{"compound": "titanium trisulfide", "space_group": "P21/m, No. 11", "system": "bismuth substitutional on sulfur (site 2 of 3), 1 in 24", "method": "SCAN", "net spin magnetization integrated over the cell [Bohr magnetons]": 1.083, "maximum spin magnetic moment on a single atom [Bohr magnetons]": 0.254}
{"compound": "L12 Fe3Pt", "space_group": "Pm-3m, No. 221", "method": "hybrid DFT (HSE06)", "remark": "doubtful: it includes the strain energy of another functional's geometry", "E_f [eV per atom]": -0.27}
{"compound": "Zr2NiAsP", "space_group": "P63/mmc", "system": "(11-20) surface, 7.6 Å film", "method": "BEEF-vdW", "remark": "doubtful: it includes the strain energy of another functional's geometry", "surface energy per unit area [J m-2]": 1.75}
{"compound": "HfPt3S8", "space_group": "C2/m", "system": "Bi substituting for Pt (site 2 of 2), 1 in 9", "method": "DFT (r2SCAN)", "net spin magnetization integrated over the cell [Bohr magnetons]": 1, "maximum spin magnetic moment on a single atom [Bohr magnetons]": 0.132}
{"compound": "MoWRu5Cu", "space_group": "Amm2", "method": "DFT (r2SCAN)", "atomic volume [Å³ per atom]": 13.8}
{"compound": "Nb2Pt3", "space_group": "Immm", "method": "rev-vdW-DF2", "mean density of states in a window of roughly ±0.2 eV centred on EF [states/eV per atom]": 0.594}
{"compound": "BiNbO4", "space_group": "Cmc21", "system": "(110) surface, 3.8 Å film", "method": "DFT (LDA)", "calculated lowest direct band-gap energy E_dir [eV]": 2.993, "expt.": "BiNbO4 (P-1): optical gap 3.36 eV (at an unstated temperature, by diffuse reflectance, on a polycrystal)"}
{"compound": "MnFeSi", "space_group": "P3m1, No. 156", "system": "neutral manganese-on-iron antisite (next to 2 Mn and 6 Si), 36-atom cell", "method": "optPBE-vdW", "remark": "not the ground state; doubtful: the moment doesn't fit the electron count, so bands are partly filled on this k-mesh", "net spin magnetization integrated over the cell [Bohr magnetons]": 14.77, "maximum spin magnetic moment on a single atom [Bohr magnetons]": 2.185}
{"compound": "AgZn2AlSe4", "space_group": "I-42m", "system": "(100) surface, 5.8 Å film", "method": "HISS", "E_vac − E_CBM [eV]": 4.00}
{"compound": "Cd5ZnS5Se", "space_group": "R3, No. 146", "system": "bromine substitutional on sulfur (site 3 of 3), 1 in 10", "method": "DFT-PBEsol", "substitution energy [eV]": 0.84}
{"compound": "In4Ga4As3Sb5", "space_group": "Pmm2, No. 25", "system": "neutral arsenic monovacancy (site 2 of 3), 32-atom cell, from the pure elements", "method": "PET-OMAD-S+D3(BJ) (machine-learned potential)", "formation enthalpy [eV]": 2.21}
{"compound": "La3N2S", "space_group": "P-3m1", "method": "DFT (r2SCAN)", "mean density of states in a window of roughly ±0.2 eV centred on EF [states/eV per atom]": 0.239}
{"compound": "CoPt2Ni", "space_group": "R-3m", "system": "(11-20) surface, 5.3 Å film", "method": "EAM (force field)", "surface energy per unit area [J m-2]": 2.63}
{"compound": "InAl3PAs3", "space_group": "P3m1, No. 156", "system": "neutral hydrogen interstitial, 48-atom cell", "method": "r²SCAN+D3(BJ)-ATM", "net spin magnetization integrated over the cell [Bohr magnetons]": 1, "maximum spin magnetic moment on a single atom [Bohr magnetons]": 0.076}
{"compound": "Nb3WMo2", "system": "(010) film, about 8 Å thick ({100} on the underlying tetragonal axes), with Re for the outermost Mo", "method": "HISS", "mean density of states in a window of roughly ±0.2 eV centred on EF [states/eV per atom]": 0.754}
{"compound": "WPt5Zn4(101) surface", "space_group": "P4/mmm, No. 123", "system": "8.3 Å film", "method": "DFT-PBEsol", "nearest-neighbor distance averaged over all atoms [Å]": 2.581, "distance between the top and bottom atomic planes of the slab [Å]": 8.057, "minimum nearest-neighbour distance [Å]": 2.542}
{"compound": "BaInGa2Ge(100) surface", "space_group": "C2, No. 5", "system": "4.8 Å film", "method": "HISS+SOC", "remark": "doubtful", "mean density of states in a window of roughly ±0.2 eV centred on EF [states/eV per atom]": 0.721}
{"compound": "Zn2CuGaS4", "space_group": "I-42m, No. 121", "method": "DFT-PBEsol", "E_f [eV per atom]": -0.71}
{"compound": "Mg4AlTaO8", "space_group": "F-43m, No. 216", "system": "hafnium substitutional on tantalum, 1 in 4", "method": "DFT-PBEsol", "remark": "doubtful: the moment doesn't fit the electron count, so bands are partly filled on this k-mesh", "net spin magnetization integrated over the cell [Bohr magnetons]": 0.808, "maximum spin magnetic moment on a single atom [Bohr magnetons]": 0.042}
{"compound": "tin sesquiselenide(0001) surface", "space_group": "R-3c, No. 167", "system": "6.5 Å film", "method": "vdW-DF-cx", "ionisation energy [eV]": 4.94}
{"compound": "MgY2HfO6", "space_group": "R3, No. 146", "system": "neutral yttrium monovacancy (site 2 of 2), 40-atom cell", "method": "DFT (r2SCAN)", "net spin magnetization integrated over the cell [Bohr magnetons]": 3, "maximum spin magnetic moment on a single atom [Bohr magnetons]": 0.668}
{"compound": "Sn2GeSe3(11-20) surface", "space_group": "P3m1, No. 156", "system": "8.2 Å film", "method": "hybrid DFT (HSE06)", "calculated lowest direct band-gap energy E_dir [eV]": 1.498}
{"compound": "MgIrP", "space_group": "P31m, No. 157", "system": "neutral oxygen interstitial, 27-atom cell", "method": "MVS", "mean density of states in a window of roughly ±0.4 eV centred on EF [states/eV per atom]": 0.200}
{"compound": "Co2FeSi", "space_group": "Fm-3m", "system": "Pt substituting for Co, 1 in 16", "method": "DFT-PBEsol", "mean density of states in a window of roughly ±0.4 eV centred on EF [states/eV per atom]": 1.099, "spin polarization ratio near the Fermi energy [%]": -66.75, "net spin magnetization integrated over the cell [Bohr magnetons]": 41.12, "maximum spin magnetic moment on a single atom [Bohr magnetons]": 2.719}
{"compound": "Zr8N3O2", "space_group": "C2/m, No. 12", "method": "GAM", "mean density of states in a window of roughly ±0.4 eV centred on EF [states/eV per atom]": 0.514}
{"compound": "CdZn4Se4Te", "space_group": "I-4m2", "method": "Stillinger-Weber (force field)", "atomic volume [Å³ per atom]": 24.9}
{"compound": "niobium gallium carbide(11-20) surface", "space_group": "R-3m, No. 166", "system": "7.8 Å film", "method": "DFT (r2SCAN)", "surface energy per unit area [J m-2]": 2.44}
{"compound": "Ta2WMo2Si3", "space_group": "C2/c, No. 15", "system": "lead substitutional on tantalum, 1 in 8", "method": "r²SCAN+SOC", "remark": "doubtful: it includes the strain energy of another functional's geometry", "substitution energy [eV]": 5.08}
{"compound": "RhAuIn4", "space_group": "P4/mmm", "method": "SevenNet-0 (machine-learned potential)", "remark": "without LO-TO splitting", "highest phonon wavenumber at q = 0 (without LO–TO splitting) [1/cm]": 163}
{"compound": "Sc2Zr2N3", "space_group": "C2/m", "system": "(001) surface, 5.4 Å film", "method": "HISS+SOC", "mean density of states in a window of roughly ±0.2 eV centred on EF [states/eV per atom]": 0.483}
{"compound": "Bi2Sb2SeTe5", "space_group": "P2/m, No. 10", "method": "HLE16", "calculated energy gap [eV]": 0.66}
{"compound": "PdAu5Cu8", "space_group": "Cmmm, No. 65", "method": "DFT (r2SCAN)", "density ρ [g/cc]": 13.61, "nearest-neighbor distance averaged over all atoms [Å]": 2.558, "lattice constant a [Å]": 4.011, "lattice constant b [Å]": 24.28, "c-axis lattice parameter [Å]": 4.006, "average distance between Au and its 13 nearest neighbours [Å]": 2.841}